Computed values

formula  space group  method  volume [Å³ per atom]  measured
Li₆Cu₄Be₅TiSn₄S₂₀  I4̄  hybrid DFT (HSE06)  18.9  -
Mg₂OTe  Pmmn  DFT (r2SCAN)  17.6  -
IrPd₂₁Ge₈Te₆  Cm  DFT (r2SCAN)  17.5  -
CaNi₉Al₁₀  P3m1  DFT (r2SCAN)  13.4  -
Hf₆PdAu  Pm3̄  DFT (r2SCAN)  19.9  -
InO(NO3)  Pcca  rev-vdW-DF2  13.1  -
CsGdOs4Si4  P4/mmm  DFT (r2SCAN)  20.9  -
TlYTe2  R-3m  r2SCAN+rVV10  34.1  -
RbK₄Ba₃Bi₄Hf₄O₂₄  P4̄3m  DFT (r2SCAN)  14.5  -
RbKNa2Bi2Si2O7(CO3)2  P-1  r2SCAN+rVV10  13.8  -
Ba₂Cu  P3̄m1  r2SCAN+rVV10  46.7  -
Cr₅B₄  P4₂/mmc  DFT (r2SCAN)  8.7  -
zirconium oxide  Pbcn  DFT (r2SCAN)  12.4  ZrO2 (P21/c): volume = 11.88 Å³/atom (diffraction)
sodalite-type zinc(II) oxide  -  hybrid DFT (HSE06)  14.6  ZnO (P63mc): volume = 11.90 Å³/atom (293 K, diffraction)
Pb₆Cu₂S₇  R3̄  DFT (r2SCAN)  24.4  -
vanadium monosulfide  Pmmn  r2SCAN+rVV10  15.7  VS (P63/mmc): volume = 14.21 Å³/atom (diffraction)
ScZr₂NbN₄  I4̄m2  DFT (r2SCAN)  11.5  -
InAl₂P₃  Cmc2₁  DFT (r2SCAN)  22.1  -
HfTi3Sn8O16  C222  DFT (r2SCAN)  15.8  -
Ba₂MgO₂F₂  I4/mmm  DFT (r2SCAN)  16.2  -
type-I clathrate Ba₄Ag₃Si₂₀  -  DFT (r2SCAN)  21.5  -
BiSc3O6  Ia-3  DFT (r2SCAN)  13.1  -
Sc₄C₃  I4̄3d  hybrid DFT (HSE06)  13.3  -
Sr₄W₃S₇  Fm3̄m  DFT (r2SCAN)  24.0  -
Li₈Co₇IrC₃₂O₃₂  P4̄3m  DFT (r2SCAN)  17.4  -
LaAlN₂  P4/nmm  DFT (r2SCAN)  13.2  -
MgTaON  P6₃mc  DFT (r2SCAN)  10.1  -
PdPtZnPb  Cmcm  DFT (r2SCAN)  17.6  -
Sc10RuSn5N  Cm  DFT (r2SCAN)  21.1  -
LiMnN  P4/mmm  DFT (r2SCAN)  11.1  -
K₃GaSb₂  Ibam  r2SCAN+rVV10  37.1  -
Pd₃S  Cmcm  r2SCAN-L  16.2  -